Mg3MnTe4 (Pm) by r2SCAN+rVV10 → atomic volume 33.1 Å3/atom
Al1 Ca1 F1 O4 Si1 (C2/c) by DFT (r2SCAN) → atomic volume 10.8 Å3/atom [expt.: volume 10.76 Å³/atom (diffraction)]
Ba2TaO3N (Cmc21) by DFT (r2SCAN) → net magnetization 0.00 μ_B/atom
Be1 Hf1 Ir2 (Fm-3m) by DFT (r2SCAN) → formation energy per atom -0.77 eV atom⁻¹
La1 Mo1 O3 (Pnma) by DFT (r2SCAN) → largest local moment 1.46 μ_B, saturation magnetic polarisation J_s 0.00 T, lowest energy among non-FM spin configurations, referenced to FM -213 meV per magnetic atom
C2 Lu1 O6 Rb1 (P2_1/m) by PBE0 → net magnetization 0.00 μ_B/atom
Ac1 Se2 Tl1 (Fm-3m) by optB86b-vdW → net magnetization 0.00 μ_B/atom
α-lithium aluminium oxide by DFT (r2SCAN) → D_calc 3.42 g/cm³, cohesive energy per atom 5.68 eV atom⁻¹ [expt.: density 3.401 g/cm³ (α)]